Calculated properties

Formula & Space group & Case & Method & Average volume per atom [Å^3/atom] & lab value \\
\hline
GaAl2Sb3 & P3m1 & - & PET-OMAD-S (machine-learned potential) & 29 & - \\
Mn$_{2}$ZrSnO$_{6}$ (manganese zirconium tin oxide) & R3, no. 146 & - & LDA+U & 12 & - \\
Si$_{5}$C$_{7}$ & Amm2, no. 38 & P = 1 GPa & rev-vdW-DF2 & 13 & - \\
hexagonal diamond silicon & - & - & SCC-DFTB (tight binding) & 20 & Si (Fd-3m): volume = 20.02 Å³/atom (300 K, diffraction) \\
H$_{2}$SeO$_{4}$ & P2$_{1}$2$_{1}$2$_{1}$, no. 19 & - & MACE-MPA-0+D3(BJ) (machine-learned potential) & 12 & volume = 11.54 Å³/atom (diffraction) \\
SnCuO$_{2}$ (tin copper oxide) & P4mm, no. 99 & - & PBE+D3(BJ) & 15 & - \\
YPt$_{5}$ intermetallic & P6/mmm, no. 191 & - & MACE-MPA-0 (machine-learned potential) & 18 & - \\
HfTi$_{2}$Si$_{3}$ (hafnium titanium silicide) & Cmmm, no. 65 & P = 4 GPa & PET-OMat-S (machine-learned potential) & 15 & - \\
Mo$_{2}$CoS$_{4}$ (molybdenum cobalt sulfide) & C2/m, no. 12 & -1% (010) biaxial strain & PET-OMat-S (machine-learned potential) & 15 & unstrained Mo2CoS4 (C2/m): volume = 15.82 Å³/atom (diffraction) \\
Sr2HfTiO6 & P4mm & - & GGA-PBE & 13 & - \\
HfVO$_{4}$ (hafnium vanadium oxide) & Pmn2$_{1}$, no. 31 & - & MACE-MPA-0 (machine-learned potential) & 12 & - \\
CdIn2Se4 & Ama2 & - & GGA-PBEsol & 28 & - \\
Nb3TaO8 & C222 & at 8 GPa & PET-OMAD-S (machine-learned potential) & 11 & - \\
LiC12 & P6/mmm & -1.2% uniaxial strain along [1-100] & GFN1-xTB (tight binding) & 8 & - \\
Sc$_{5}$InN$_{6}$ (scandium indium nitride) & C2/m, no. 12 & -0.5% (100) biaxial strain & PET-OMat-S (machine-learned potential) & 12 & - \\
MnCo4Ni3 & P-4m2 & -1% uniaxial strain along [001] & MEAM (force field) & 11 & - \\
ordered Hf$_{0.8}$Zr$_{0.2}$N & Immm, no. 71 & +1.5% (001) biaxial strain & r²SCAN & 12 & - \\
PbSnS$_{2}$ (lead tin sulfide) & Pmn2$_{1}$, no. 31 & - & LDA & 24 & - \\
Ba$_{2}$Sn$_{2}$Se$_{3}$Te$_{3}$ & Cm, no. 8 & - & GGA-PBE & 36 & - \\
TaAl intermetallic & Cmmm, no. 65 & - & PET-MAD-S 1.6 (machine-learned potential) & 16 & - \\
CsRbCo$_{2}$F$_{8}$ (cesium rubidium cobalt fluoride) & P4/nmm, no. 129 & - & PBE+U & 16 & - \\
Li$_{7}$TaO$_{6}$ (lithium tantalum oxide) & R3, no. 146 & +1.5% (0001) biaxial strain & GGA-PBE & 10 & - \\
sphalerite-type cadmium telluride & - & - & MACE-MPA-0 (machine-learned potential) & 37 & volume = 34.01 Å³/atom (diffraction) \\
Sr2ZrTiO6 & I4/m & - & WC & 13 & - \\
ReS8W3 & Pmm2, orthorhombic & +1.2% uniaxial strain parallel to [001] & PBE+D3(BJ) & 17 & - \\
CsAgO (cesium silver oxide) & I4/mmm, no. 139 & relaxed from I$\bar{4}$m2 & GGA-PBEsol & 26 & volume = 26.96 Å³/atom (diffraction) \\
cubic lead titanate & - & - & GGA-PBEsol & 12 & PbTiO3 (P4mm): volume = 12.68 Å³/atom (298 K, diffraction) \\
manganese sulfide & R$\bar{3}$m, no. 166 & - & LDA & 15 & MnS (F-43m): volume = 21.95 Å³/atom (diffraction) \\
ThCr2Si2-type BaPd2As2 & I4/mmm & - & GGA-PBEsol & 21 & - \\
Al$_{4}$HfZrC$_{5}$ (aluminum hafnium zirconium carbide) & R3m, no. 160 & -2% (0001) biaxial strain & PET-MAD-S 1.6 (machine-learned potential) & 12 & - \\
Mn$_{3}$NiCu$_{2}$Al$_{6}$ intermetallic & P2/m, no. 10 & P = 6 GPa & SevenNet-0 (machine-learned potential) & 12 & - \\
CaSe$_{2}$ (calcium selenide) & I4/mmm, no. 139 & +2% uniaxial strain parallel to [001] & rVV10 & 27 & - \\